r2SCAN+rVV10 gives a two-dimensional (2D) nanosheet of W2Se3Te (both in-plane lattice constants changed by -2%) a calculated direct gap Eg,dir of 1.580 eV. MACE-MPA-0 (machine-learned potential) gives the Fe-Rh-Co compound Fe4RhCo3 [P4/mmm] (under biaxial strain of -2.4% in the (001) plane) an energy relative to the unstrained structure of 10.19 meV/atom and a half-trace of the in-plane stress tensor (compression negative) of -5.082 GPa. DFT (PBE) predicts that In4SeS3 [Pm] ([001]–[010] shear strain: +3.6%) (remark: doubtful: it relaxed to a cell whose proportions differ from the given one's by over 8%) has a hole effective mass (harmonic mean over directions) of 0.690 m_0, an energy relative to the unstrained structure of 1.614 meV/atom and a shear stress σs of 0.541 GPa. DFT (PBEsol) predicts that the W-Mo-Cu-Al compound WMoCuAl5 [P4/mmm] has a volume of 14 Å³ per atom. DFT (PBE) predicts that mercury(I) tungstate [I4/mmm] (lattice fixed to that of Hg2CrO4) has a near-Fermi-level density of states (DOS, window half-width ≈ 0.2 eV) of 0.328 states/eV per atom. revTPSS gives HfTaCSi [R3m] (lattice fixed to that of HfWCSi) a calculated band gap Eg of 0.0 eV. r2SCAN+D3(BJ) predicts that Ca2SbTaO6 [I4/m] (at 6 GPa) has a hole effective mass (harmonic mean over directions) of 0.352 m_0. MEAM (force field) gives the Pd-Ni compound PdNi3 [C2/m] (+0.8% axial strain in the [001] direction) an energy relative to the unstrained structure of 0.292 meV/atom and a σ (uniaxial, tension positive) of 0.988 GPa. DFT (r2SCAN) predicts that Sr3AsBi [Pm-3m] has a volume of 40 Å³ per atom. DFT (PBEsol) gives Ti5W3C4 [R3m] a formation energy of -0.4 eV per atom. DFT (r2SCAN) predicts that Sc3GaGe (scandium gallium germanide) [Pm-3m] has a formation energy of -0.2 eV per atom. DFT (PBE) predicts that Ba3SnTi2O9 (barium tin titanium oxide) [P4/mmm] (under biaxial strain of -0.5% in the (100) plane) has a volume of 13 Å³ per atom. rSCAN predicts that stannite copper zinc tin sulfide (remark: doubtful: it includes the strain energy of another functional's geometry) has a formation energy of -0.6 eV per atom. Experimentally, Cu2ZnSnS4 (I-4) has a formation enthalpy of -468 kJ/mol (at 298 K, by reaction calorimetry from simple sulphides). DFT (PBE) predicts that the Mo-Pt-Ag compound Mo2PtAg [Pmm2] ([001] axis strained by +2%, remaining dimensions unchanged) has a near-Fermi-level density of states (DOS, window half-width ≈ 0.2 eV) of 0.636 states/eV per atom, an avg. Fermi velocity vF of 3.655 10⁵ m/s, an energy relative to the unstrained structure of 6.257 meV/atom and a σ (uniaxial, tension positive) of 6.239 GPa. DFT (r2SCAN) gives a two-dimensional (2D) nanosheet of MnBi2Se4 (manganese bismuth selenide) a minimum optical phonon frequency ω_min at the Γ point (imaginary modes negative) of 28.12 cm^-1. DFT (r2SCAN) predicts that VSn2S2Se4 [C2/m] (remark: doubtful: it includes the strain energy of another functional's geometry) has a formation energy of -0.5 eV per atom. EAM (force field) predicts that the Ti-Pd-Ag compound Ti2PdAg [Pmm2] has an incompressibility of 125 GPa. PET-OMat-S (machine-learned potential) gives the Ir-Ni-Cu-Al compound IrNi2Cu2Al5 [Cm] (under biaxial strain of -1% in the (001) plane) an energy relative to the unstrained structure of 2.332 meV/atom and a half-trace of the in-plane stress tensor (compression negative) of -2.693 GPa. r2SCAN+rVV10 predicts that LaNi2Ge2 [I4/mmm] (at 8 GPa) has a calculated band gap Eg of 0.0 eV. Experiment gives LaNi2Ge2 (I4/mmm) at ambient pressure a band gap of 0 eV (a metal, no gap). hybrid DFT (HSE06) gives ScN [P63mc] (on the lattice of InN) a calculated band gap Eg of 3.9 eV. In experiments on unstrained ScN (Fm-3m), the band gap is 0.9 eV. DFT (PBE) gives magnesia [R-3m] a total energy with respect to the NaCl-type structure of 60.06 meV/atom. MACE-MPA-0 (machine-learned potential) predicts that V3AgZn8 [P4/mmm] has a formation energy of 0.0 eV per atom. DFT (LDA) predicts that Li2MnCoAs2 [P-4m2] (remark: doubtful) has a near-Fermi-level density of states (DOS, window half-width ≈ 0.2 eV) of 0.720 states/eV per atom, a spin polarisation in the vicinity of the Fermi level of -40.51 % and a maximum site-projected spin moment of 1.795 μ_B. DFT (PBEsol) predicts that In2Fe2CSe [P4mm] (+1.6% biaxial strain in the (001) plane) has a near-Fermi-level density of states (DOS, window half-width ≈ 0.2 eV) of 0.546 states/eV per atom, an energy relative to the unstrained structure of 5.713 meV/atom and a half-trace of the in-plane stress tensor (compression negative) of 3.248 GPa. PBE+D3(BJ) gives TaWS3Se [P3m1] ((0001) biaxial strain, ε∥ = +2%, ε⊥ = 0) a calculated band gap Eg of 0.0 eV. DFT (PBE) gives copper(II) oxide [P4_2/mmc] (under biaxial strain of -1.5% in the (001) plane) a volume of 11 Å³ per atom. Experimentally, unstrained CuO (C2/c) has a volume of 10.13 Å³/atom (diffraction). DFT (PBE) predicts that the Sc-Ni compound ScNi5 [P6/mmm] (under biaxial strain of -1.2% in the (10-10) plane) has a c of 3.916 angstrom, a ρ_calc of 7.366 g/cm³, an average nearest-neighbor distance of 2.428 angstrom, a shortest Ni–neighbor distance in the first coordination shell of 2.346 angstrom, a largest Ni–ligand distance in the first coordination shell of 2.397 angstrom and an εzz (z normal to the (10-10) plane) of 0.994 %. In the lab, unstrained ScNi5 (P6/mmm) shows a = 4.69, c = 3.887 Å (diffraction). DFT (PBEsol) predicts that Hf2ZrCr2N5 [R3m] (+1% biaxial strain in the (0001) plane) has a calculated band gap Eg of 0.0 eV. rev-vdW-DF2 gives h-boron nitride [P6_3/mmc] a unit cell dimension a of 2.511 angstrom, a c of 6.565 angstrom, a ρ_calc of 2.299 g/cm³ and an average nearest-neighbor distance of 1.450 angstrom. When it is measured, a = 2.504, c = 6.66 Å (h-BN, 298 K, X-ray structural analysis) and the density is 2.28 g/cm³ (h-BN, 298 K). TPSS gives Sc2BiAlO6 (scandium bismuth aluminum oxide) [P-6m2] (remark: doubtful: it includes the strain energy of another functional's geometry) a formation energy of -2.6 eV per atom. DFT (PBEsol) gives Li6S2HI [C2] (under biaxial strain of +1.5% in the (001) plane) a largest H–ligand distance in the first coordination shell of 1.873 angstrom and an εzz (z normal to the (001) plane) of -1.380 %. PET-OMat-S+D3(BJ) (machine-learned potential) predicts that A-type lanthanum(III) oxide (under biaxial strain of +3% in the (0001) plane) has a minimum optical phonon frequency ω_min at the Γ point (imaginary modes negative) of 101.6 cm^-1.